Calculated properties

In the lab, SiC (phase not stated) shows a shear modulus of 165 GPa and a Young's modulus of 450 GPa (ceramic, 298 K). We ran DFT-PBEsol on 2H-SiC and found that its shear modulus (Hill average) is 184.7 GPa, its Young's modulus (Hill average) is 434.2 GPa, its elastic constant C11 is 504.2 GPa, its elastic constant C12 is 111.0 GPa and its elastic constant C13 is 57.39 GPa.

When AuCuIn2 (space group P-3m1, No. 164) is calculated with PET-MAD-S 1.6 (machine-learned potential), the shear modulus (Hill average) is 12.32 GPa, the Young's modulus (Hill average) is 35.08 GPa, the elastic constant C11 is 82.87 GPa, the elastic constant C12 is 77.77 GPa, the elastic constant C13 is 59.74 GPa and the elastic constant C33 is 135.7 GPa.

When inverse perovskite Lu3InN is calculated with PET-OMAD-S (machine-learned potential), the shear modulus (Hill average) is 64.65 GPa, the Young's modulus (Hill average) is 158.6 GPa, the elastic constant C11 is 187.5 GPa, the elastic constant C12 is 51.08 GPa, the elastic constant C44 is 62.36 GPa and the Poisson's ratio (Hill average) is 0.226.

We ran EAM (force field) on AgCuAl2 (space group P3m1) (remark: doubtful: it relaxed to a cell whose proportions differ from the given one's by over 8%) and found that its shear modulus (Hill average) is 30.83 GPa, its Young's modulus (Hill average) is 83.95 GPa, its elastic constant C11 is 163.4 GPa, its elastic constant C12 is 93.82 GPa, its elastic constant C13 is 71.33 GPa and its elastic constant C33 is 125.7 GPa.

We ran PET-OMAD-S (machine-learned potential) on Pb2NH (space group R-3m, No. 166) and found that its shear modulus (Hill average) is 45.00 GPa, its Young's modulus (Hill average) is 105.2 GPa, its elastic constant C11 is 104.7 GPa, its elastic constant C12 is 24.95 GPa, its elastic constant C13 is 23.63 GPa and its elastic constant C33 is 123.3 GPa.

We ran PET-OMAD-S (machine-learned potential) on chalcopyrite ZnSiAs2 (space group I-42d, No. 122) and found that its shear modulus (Hill average) is 43.70 GPa, its Young's modulus (Hill average) is 108.8 GPa, its elastic constant C11 is 111.1 GPa, its elastic constant C12 is 50.94 GPa, its elastic constant C13 is 52.00 GPa and its elastic constant C33 is 108.5 GPa.

We ran DFT-PBEsol on TiSiC2 (space group P3m1, No. 156) (-1% uniaxial strain along [1-100]) and found that its shear modulus (Hill average) is 77.93 GPa, its Young's modulus (Hill average) is 204.9 GPa, its energy relative to the unstrained cell is 0.911 meV/atom, its uniaxial stress, positive in tension is -2.467 GPa, its Poisson's ratio (Hill average) is 0.315 and its longitudinal speed of sound in a polycrystal is 8.915 km/s.

When anti-CdCl2-type Cs2O (at 3 GPa) is calculated with PET-OMAD-S (machine-learned potential), the shear modulus (Hill average) is 17.42 GPa, the Young's modulus (Hill average) is 43.04 GPa, the elastic constant C11 is 42.56 GPa, the elastic constant C12 is 14.73 GPa, the elastic constant C13 is 18.85 GPa and the elastic constant C33 is 58.13 GPa.

When RuAl (Pm-3m) is measured, the shear modulus is 106 GPa (polycrystal, experimental column of Table 8), the Young's modulus is 267 GPa and the Poisson's ratio is 0.28 (polycrystal, experimental column of Table 8). We ran PET-OMAD-S (machine-learned potential) on RuAl (space group R-3m) and found that its shear modulus (Hill average) is 98.94 GPa, its Young's modulus (Hill average) is 255.6 GPa, its elastic constant C11 is 299.7 GPa, its elastic constant C12 is 157.2 GPa, its elastic constant C44 is 123.2 GPa and its Poisson's ratio (Hill average) is 0.292.

We ran PET-MAD-S 1.6 (machine-learned potential) on Sr2ZnP2 (space group I4/mmm, No. 139) and found that its shear modulus (Hill average) is 16.81 GPa, its Young's modulus (Hill average) is 44.07 GPa, its elastic constant C11 is 79.94 GPa, its elastic constant C12 is 29.51 GPa, its elastic constant C13 is 8.34 GPa and its elastic constant C33 is 96.45 GPa.

In experiments on unstrained AlN (P63mc), the shear modulus is 130 GPa, the Young's modulus is 345 GPa (bulk value) and the Poisson's ratio is 0.26. When w-AlN (-1.2% uniaxial strain along [1-100]) is calculated with DFT-PBEsol, the shear modulus (Hill average) is 119.7 GPa, the Young's modulus (Hill average) is 301.0 GPa, the energy relative to the unstrained cell is 1.515 meV/atom, the uniaxial stress, positive in tension is -3.790 GPa and the Poisson's ratio (Hill average) is 0.258.

Experimentally, C (Fd-3m) has a shear modulus of 535.7 GPa (295 K, Voigt-Reuss-Hill average of measured elastic constants). Experimentally, C (diamond, Fd-3m) has a Young's modulus of 1100 GPa. When 4H diamond (C) (space group P63/mmc) is calculated with DFT-PBEsol, the shear modulus (Hill average) is 530.1 GPa, the Young's modulus (Hill average) is 1143 GPa, the elastic constant C11 is 1197 GPa, the elastic constant C12 is 109.5 GPa and the elastic constant C13 is 42.80 GPa.

In experiments on CdS (P63mc), the shear modulus is 15 GPa, the Young's modulus is 42 GPa and the Poisson's ratio is 0.364 (isotropic average of measured elastic constants). We ran Stillinger-Weber (force field) on zinc-blende CdS and found that its shear modulus (Hill average) is 41.66 GPa, its Young's modulus (Hill average) is 101.8 GPa, its elastic constant C11 is 108.0 GPa, its elastic constant C12 is 37.56 GPa, its elastic constant C44 is 46.58 GPa and its Poisson's ratio (Hill average) is 0.222.

In the lab, Pd (Fm-3m) shows a shear modulus of 43 GPa (polycrystal, coarse-grained, fully dense), a Young's modulus of 115 GPa, a C11 of 227.1 GPa (cubic, single crystal), a C12 of 174.15 GPa (single crystal, 220 K), a C44 of 71.73 GPa (single crystal, 300 K) and a Poisson's ratio of 0.39 (296 K, annealed). When Pd (space group Fm-3m, No. 225) is calculated with DFT-PBEsol, the shear modulus (Hill average) is 51.29 GPa, the Young's modulus (Hill average) is 142.0 GPa, the elastic constant C11 is 243.3 GPa, the elastic constant C12 is 186.1 GPa, the elastic constant C44 is 75.82 GPa and the Poisson's ratio (Hill average) is 0.385.

We ran DFT-PBEsol on CdZnS2 (space group P-4m2, No. 115) and found that its shear modulus (Hill average) is 24.27 GPa, its Young's modulus (Hill average) is 65.23 GPa, its elastic constant C11 is 108.5 GPa, its elastic constant C12 is 37.92 GPa and its elastic constant C13 is 60.36 GPa.

Experimentally, AgBr (Fm-3m) has a shear modulus of 8.8 GPa, a Young's modulus of 24.7 GPa, a C11 of 56.1 GPa (NaCl type, single crystal, 300 K), a C12 of 33 GPa (rock-salt, single crystal, 300 K), a C44 of 7.25 GPa (cubic, single crystal, 298 K) and a Poisson's ratio of 0.398 (rock salt, 298 K, Hill average of single-crystal constants, ultrasonic pulse). We ran GFN1-xTB (tight binding) on B1 AgBr and found that its shear modulus (Hill average) is 10.84 GPa, its Young's modulus (Hill average) is 30.51 GPa, its elastic constant C11 is 85.37 GPa, its elastic constant C12 is 39.50 GPa, its elastic constant C44 is 6.22 GPa and its Poisson's ratio (Hill average) is 0.407.

As measured, SiO2 (P42/mnm) has a shear modulus of 220 GPa (stishovite (rutile structure), 298 K, isotropic average), a Young's modulus of 536.2 GPa (stishovite), a C11 of 453 GPa (stishovite (rutile structure), 298 K), a C12 of 211 GPa (stishovite (rutile structure), 298 K), a C13 of 203 GPa (stishovite (rutile structure), 298 K) and a C33 of 762 GPa (single crystal, Brillouin scattering). We ran DFT-PBEsol on stishovite (SiO2) (space group P4_2/mnm, No. 136) and found that its shear modulus (Hill average) is 211.5 GPa, its Young's modulus (Hill average) is 511.9 GPa, its elastic constant C11 is 424.9 GPa, its elastic constant C12 is 200.2 GPa, its elastic constant C13 is 184.5 GPa and its elastic constant C33 is 716.3 GPa.

We ran DFT-PBEsol on AuCu3-type ScIn3 (space group Pm-3m, No. 221) and found that its shear modulus (Hill average) is 27.12 GPa, its Young's modulus (Hill average) is 71.52 GPa, its elastic constant C11 is 103.5 GPa, its elastic constant C12 is 46.94 GPa, its elastic constant C44 is 26.37 GPa and its Poisson's ratio (Hill average) is 0.319.

We ran PET-OMat-S (machine-learned potential) on MoTa2C3 (space group P-3m1, No. 164) and found that its shear modulus (Hill average) is 169.2 GPa, its Young's modulus (Hill average) is 430.4 GPa, its elastic constant C11 is 524.3 GPa, its elastic constant C12 is 186.3 GPa, its elastic constant C13 is 232.5 GPa and its elastic constant C33 is 480.9 GPa.

We ran PET-OMAD-S (machine-learned potential) on SrMg2Sb2 (space group C2/m, No. 12) and found that its shear modulus (Hill average) is 25.42 GPa, its Young's modulus (Hill average) is 62.47 GPa, its highest zone-centre vibration of the computed cell is 268.3 cm⁻¹, its Poisson's ratio (Hill average) is 0.229, its longitudinal speed of sound in a polycrystal is 4.113 km/s and its transverse speed of sound in a polycrystal is 2.439 km/s.

We ran DFT-PBEsol on TiPtSi (space group Pnma, No. 62) and found that its shear modulus (Hill average) is 104.9 GPa, its Young's modulus (Hill average) is 269.1 GPa, its Poisson's ratio (Hill average) is 0.282, its longitudinal speed of sound in a polycrystal is 5.790 km/s, its transverse speed of sound in a polycrystal is 3.189 km/s and its elastic Debye temperature is 433.5 K.

We ran DFT-PBEsol on GaAlN2 (space group R3m, No. 160) (-1% uniaxial strain along [1-100]) and found that its shear modulus (Hill average) is 111.2 GPa, its Young's modulus (Hill average) is 281.3 GPa, its energy relative to the unstrained cell is 1.068 meV/atom, its uniaxial stress, positive in tension is -2.907 GPa and its Poisson's ratio (Hill average) is 0.265.

We ran PET-OMAD-S (machine-learned potential) on calcite-type GaBO3 and found that its shear modulus (Hill average) is 104.5 GPa, its Young's modulus (Hill average) is 266.4 GPa, its elastic constant C11 is 429.4 GPa, its elastic constant C12 is 156.1 GPa, its elastic constant C13 is 95.45 GPa and its elastic constant C33 is 280.1 GPa.

When In2BP3 (space group I-4m2, No. 119) is calculated with PET-OMat-S (machine-learned potential), the shear modulus (Hill average) is 38.09 GPa, the Young's modulus (Hill average) is 98.45 GPa, the elastic constant C11 is 129.3 GPa, the elastic constant C12 is 38.14 GPa, the elastic constant C13 is 60.25 GPa and the elastic constant C33 is 141.1 GPa.